GGA-PBEsol gives RuSi₂ in P6/mmm, #191 a volume of 13.1 Å³/atom. PET-OMAD-S (machine-learned potential) predicts that Sn3SeTe2 in P-3m1 (+1.2% biaxial strain in the (0001) plane) has an energy relative to the unstrained cell of 1.183 meV/atom and a mean in-plane stress, positive in tension of 0.541 GPa. GGA-PBEsol predicts that Hf₃Zr₂CN₄ in Immm, #71 (+2.4% biaxial strain in the (001) plane) has a volume of 12.1 Å³/atom. GFN1-xTB (tight binding) predicts that ordered WSe₁.₇₅Te₀.₂₅ in P3m1, #156 (+2% biaxial strain in the (0001) plane) has a hole mass (harmonic mean over directions) of 0.648 m_e, an energy relative to the unstrained cell of 8.933 meV/atom and a mean in-plane stress, positive in tension of 3.654 GPa. revPBE predicts that Cu3AsSe3S in R3m has a formation energy of 0.02 eV/atom. GGA-PBE predicts that calcite-type ScBO₃ in R3̄c, #167 (+2% biaxial strain in the (11-20) plane) has a mean electron effective mass of 1.61 m_e. GW (G₀W₀@PBEsol) gives GeTiO₄ in Cmmm, #65 a calculated smallest direct gap of 2.805 eV. rev-vdW-DF2 gives tetragonal HfO₂ (+4.5% biaxial strain in the (001) plane) a calculated band gap of 3.79 eV. When unstrained HfO2 (monoclinic, P21/c) is measured, the band gap is 5.7 eV. LDA predicts that SiAs₂CSe₅ in P3m1, #156 (remark: doubtful) has a density of states within about 0.2 eV of the Fermi level of 0.248 states/eV per atom. HSE06@PBE predicts that Si7Ge in Cm has a calculated band gap of 0.92 eV. GGA-PBEsol predicts that 3C-SiC (-3% biaxial strain in the (110) plane) (remark: without LO-TO splitting) has a highest zone-center phonon frequency of 851 cm-1. In the lab, unstrained SiC (3C (zinc blende), F-43m) shows a highest zone-centre phonon of 797.5 cm⁻¹ (292 K, FTIR reflectance). PW91 gives ordered Ga₀.₅Al₀.₅P in R3m, #160 (+1.5% biaxial strain in the (0001) plane) an energy relative to the unstrained cell of 5.239 meV/atom and a mean in-plane stress, positive in tension of 2.642 GPa.